## trigonal ordered Mg$_{0.5}$Zn$_{0.5}$O (space group #156)
AM05 results
theoretical band gap E$_{g}$: 1.88 eV
expt.: Mg0.5Zn0.5O (alloy): band gap 4.5 eV (film)

## rocksalt indium(III) nitride (space group #225)
PW91 results
cell volume per atom: 13.0 Å3/atom
expt.: InN (P63mc): volume 15.39 Å³/atom (diffraction)

## Co2Ag (space group I4/mmm), -1.2% biaxial strain in the (001) plane
DFT (PBEsol) results
electronic density of states near the Fermi level (within about 0.2 eV): 0.820 states/eV per atom
⟨v$_{F}$⟩: 3.624 10⁵ m/s
spin polarization P close to the Fermi level: -58.32 %
largest atomic spin magnetic moment: 1.601 μB
ΔE vs. the undeformed cell: 1.750 meV atom⁻¹
average in-plane stress (tensile positive): -1.728 GPa

## Mo7W (space group Im-3m)
SCAN results
cell volume per atom: 15.6 Å3/atom

## tetragonal Ba$_{2}$ZrTiO$_{6}$ (barium zirconium titanium oxide) (space group #123), under uniaxial strain of -1% in the [110] direction
MACE-MPA-0 (machine-learned potential) results
ΔE vs. the undeformed cell: 1.054 meV atom⁻¹
uniaxial tensile stress (negative in compression): -2.364 GPa

## RuCuAl2 (space group Cmme), +3% shear strain between [010] and [001]
DFT (PBE) results
theoretical band gap E$_{g}$: 0.00 eV

## trigonal ordered Cd$_{0.5}$Zn$_{0.5}$Te (space group #156)
DFT (PBE) results
cell volume per atom: 32.9 Å3/atom

## hexagonal NbW$_{3}$Se$_{8}$ (niobium tungsten selenide) (space group #187), under biaxial strain of +3% in the (0001) plane, other dimensions fixed
rVV10 results
remark: without LO-TO splitting
highest phonon wavenumber at q = 0 (without LO–TO splitting): 283 cm-1